Simulation summary

TiAu2 (I4/mmm, No. 139), +1.6% uniaxial deformation along [100] | r²SCAN | volume 17 Å³/atom; vs observed: unstrained TiAu2 (I4/mmm): volume = 16.74 Å³/atom (diffraction)
MoZn5 (Cmmm, No. 65) | HSE06 | volume 14 Å³/atom
GaAl2As2P (I-4m2, No. 119) | GGA-PBEsol | volume 22 Å³/atom
TaPd2Ni (P4/mmm, No. 123) | GGA-PBEsol | volume 14 Å³/atom
WTiSi3C5 (P3m1), -2.4% uniaxial strain along [11-20] | HISS | volume 11 Å³/atom
HfTaAl2 (Cmmm, No. 65) | GGA-PBEsol | volume 17 Å³/atom
famatinite Cu3SbS4 (I-42m, No. 121), -1% uniaxial deformation along [100] | SevenNet-l3i5 (machine-learned potential) | volume 20 Å³/atom; vs observed: unstrained Cu3SbS4 (I-42m): volume = 19.55 Å³/atom (diffraction)
Sc2PtPd (P4/mmm, No. 123) | PET-OMat-S (machine-learned potential) | volume 18 Å³/atom
Mg6Bi2N (Fm-3m) | rev-vdW-DF2 | volume 21 Å³/atom
Mg2ZrPt3 (P4/mmm, No. 123) | r2SCAN+SOC | volume 16 Å³/atom
LaCoPt2Al2 (Cccm, No. 66) | PET-OMat-S (machine-learned potential) | volume 18 Å³/atom
SnSeS4 (P2/m, No. 10), at 2 GPa | r2SCAN+rVV10 | volume 21 Å³/atom
VPd (Pmma, No. 51) | MACE-MPA-0 (machine-learned potential) | volume 14 Å³/atom
ordered Mg0.4Cd0.2Zn0.4O (R3m, No. 160) | BEEF-vdW | volume 13 Å³/atom
TiMnRhGe (F-43m), -1.6% biaxial strain in the (001) plane | HISS | volume 13 Å³/atom
ZrSnS3Se (C2/m, No. 12) | r²SCAN | volume 25 Å³/atom
Sr3CuAg2As3 (R32, No. 155), at 2 GPa | HSE06 | volume 24 Å³/atom
MgZn5Te6 (P3m1), +0.8% biaxial strain in the (10-10) plane | GGA-PBEsol | volume 29 Å³/atom
FeAl (Pm-3m, No. 221) | GGA-PBEsol | volume 12 Å³/atom; vs observed: volume = 12.32 Å³/atom (diffraction)
Zr3S3Se2Te (P3m1, No. 156), biaxially strained by -2.4% in the (0001) plane | optB86b-vdW | volume 24 Å³/atom
PtAl4 (R-3m) | BEEF-vdW | volume 16 Å³/atom
CaAuZn2Si (I4mm, No. 107), -1.2% uniaxial deformation along [100] | PET-OMAD-S (machine-learned potential) | volume 18 Å³/atom
LiNbSO6 (R3) | r²SCAN | volume 9 Å³/atom
Hg3As2I2 (C2/m, No. 12), at 1 GPa | MACE-MPA-0+D3(BJ) (machine-learned potential) | volume 30 Å³/atom
Y2ScInO (P4/mmm, No. 123) | optB88-vdW | volume 20 Å³/atom
AuBC4N4 (P-43m, No. 215) | MS2 | volume 18 Å³/atom
ZnIn2 (I4/mcm, No. 140) | r²SCAN | volume 22 Å³/atom
VGaRu2 (P4/mmm) | HSE06 | volume 13 Å³/atom
ZnSnBr6 (R-3, No. 148) | GGA-PBEsol | volume 27 Å³/atom
SrHg2In2 (I4/mmm, No. 139) | OFR2 | volume 27 Å³/atom
PtSnS2Se2 (Pm), at 6 GPa | LDA | volume 19 Å³/atom
Cd6ZnS7 (R3m, No. 160) | Stillinger-Weber (force field) | volume 24 Å³/atom